DFT results

With r2SCAN0, of the electrons alone, at long wavelengths, we obtain for tetragonal Cs4O9Re2 (P4/n) a birefringence Δn of 0.038 and a refractive index (RI) of 1.490.
Calculations on orthorhombic CsS4SiSm (P212121) with HSEsol yield a volume of 27 A^3/atom. In experiments on CsS4SiSm (P212121), the volume is 27.34 Å³/atom (diffraction).